AgNTiZr$_{2}$ in P4/mmm was studied in r2SCAN (remark: metallic, and in good metals electrons carry most of the heat), where its ratio of bulk to shear moduli (K/G) equals 1.87, its compressional wave velocity equals 6.20 km/s, its shear-wave speed c$_{s}$ equals 3.46 km/s, its average sound speed v$_{avg}$ equals 3.85 km/s, its Debye characteristic temperature equals 450 K and its minimum lattice thermal conductivity κ$_{min}$ equals 1.1 W m⁻¹ K⁻¹.
In the lab, SZn (F-43m) shows a longitudinal speed of sound of 5.398 km/s (295 K, Voigt-Reuss-Hill average of measured elastic constants) and a transverse speed of sound of 2.78 km/s (from the shear modulus and density). In the lab, SZn (zincblende, F-43m) shows a Debye temperature of 300 K (300 K). SZn in R3m was studied in r2SCAN, where its ratio of bulk to shear moduli (K/G) equals 2.19, its compressional wave velocity equals 5.52 km/s, its shear-wave speed c$_{s}$ equals 2.94 km/s, its average sound speed v$_{avg}$ equals 3.29 km/s, its Debye characteristic temperature equals 363 K and its minimum lattice thermal conductivity κ$_{min}$ equals 0.87 W m⁻¹ K⁻¹.
Within r2SCAN, LaNbGe in P4/nmm (remark: metallic, and in good metals electrons carry most of the heat) is found to have a ratio of bulk to shear moduli (K/G) of 1.86, a compressional wave velocity of 4.22 km/s, a shear-wave speed c$_{s}$ of 2.36 km/s, an average sound speed v$_{avg}$ of 2.63 km/s, a Debye characteristic temperature of 272 K and a minimum lattice thermal conductivity κ$_{min}$ of 0.60 W m⁻¹ K⁻¹.
Within r2SCAN, ordered Ba$_{2.5}$Sr$_{0.5}$Au$_{2}$ in C2/m (remark: metallic, and in good metals electrons carry most of the heat) is found to have a ratio of bulk to shear moduli (K/G) of 2.11, a compressional wave velocity of 2.30 km/s, a shear-wave speed c$_{s}$ of 1.24 km/s, an average sound speed v$_{avg}$ of 1.38 km/s, a Debye characteristic temperature of 117 K and a minimum lattice thermal conductivity κ$_{min}$ of 0.22 W m⁻¹ K⁻¹.